DFT results

## Y₄AsP₂Se (#10)
r2SCAN+SOC results
computed energy gap: 0.00 eV

## beta′-ZnCu
WC results
computed energy gap: 0.00 eV
observed: band gap 0 eV (metallic, no gap)

## C₁₆H₂₄B₂P₂ (#2)
HISS results
computed energy gap: 5.41 eV

## TaGeAs (P4/nmm)
DFT-LDA results
computed energy gap: 0.00 eV

## double perovskite YbNaCs₂Cl₆, +1.2% isotropic strain within the (001) plane
rSCAN results
remark: 4f levels left out
computed energy gap: 5.98 eV
observed: YbNaCs2Cl6 (Fm-3m): optical gap 4.12 eV (nanostructure, UV-vis absorption)

## In₂TlKCl₄ (#10)
HSE06 hybrid DFT results
computed energy gap: 2.51 eV

## ordered Sn₀.₅Si₃.₅C (#8), +1.6% (001) biaxial strain, out-of-plane dimension fixed
GFN1-xTB (tight binding) results
remark: doubtful: so small a gap may close between the k-points
computed energy gap: 0.04 eV

## Na2H11PO8 (Pmn21), +3% uniaxial strain along [100], other dimensions held
HSE06+D3(BJ) results
computed energy gap: 7.03 eV

## PtTe₂O₆F₂ (#147)
TM results
computed energy gap: 0.00 eV

## hexagonal ZrO (#189), at 20 gigapascals
HSE12s results
computed energy gap: 0.00 eV

## XeF₄ (#87), at 4 gigapascals
PBEsol+D3(BJ) results
computed energy gap: 2.83 eV

## Zr₂LaGe (#63)
r2SCAN+SOC results
computed energy gap: 0.00 eV

## InCu₂BTe₄ (#82)
evGW0@r2SCAN results
computed energy gap: 1.37 eV

## VLiBr₄ (#10), ↑↑↓ spin order
rVV10 results
computed energy gap: 0.00 eV

## C10H7Bi3 (P-1), on the lattice of C10H7Sb3
r2SCAN+rVV10 results
computed energy gap: 0.59 eV

## B2 GaCo, +1.2% [001] uniaxial strain
r2SCAN meta-GGA results
computed energy gap: 0.00 eV

## Li2ScInS4 (P2221)
HSE06 hybrid DFT results
computed energy gap: 3.84 eV

## CN₆O (#62), at 3 gigapascals
r2SCANh results
computed energy gap: 4.44 eV

## SbTe₂ (#12), in the AsTe₂ lattice
HSE06 hybrid DFT results
computed energy gap: 0.00 eV

## Al2TeS (P4/mmm), on the lattice of Ga2TeS
optB88-vdW results
computed energy gap: 0.00 eV

## Cs3NbO4 (Imm2)
DD-r2SCANH results
computed energy gap: 6.47 eV

## InSc4N5 (I4/m)
HSE06 hybrid DFT results
computed energy gap: 1.98 eV

## KB₆ (#221)
r2SCAN meta-GGA results
computed energy gap: 0.00 eV

## PuSi (#225)
GAM results
remark: not the ground state
computed energy gap: 0.00 eV

## Pd2Pt2Cu (Cmcm)
r2SCAN meta-GGA results
computed energy gap: 0.00 eV

## NaIn3Sb2Te2 (P-4m2)
HSE06 hybrid DFT results
computed energy gap: 0.87 eV

## PdKCsSi₂ (#187)
HSE06 hybrid DFT results
computed energy gap: 0.99 eV

## PbSn2ZnS4 (P4mm)
SOGGA results
computed energy gap: 0.00 eV

## AgGe2Te3 (C2/m), C2/m order
HSE06 hybrid DFT results
computed energy gap: 0.00 eV

## CdSn₄S₄Te (#87)
HSE06 hybrid DFT results
computed energy gap: 0.60 eV

## Pt₃VS₃Se₅ (#156)
rVV10 results
computed energy gap: 0.00 eV

## BaSrSnO4 (Cmc21)
r2SCAN0 results
computed energy gap: 5.62 eV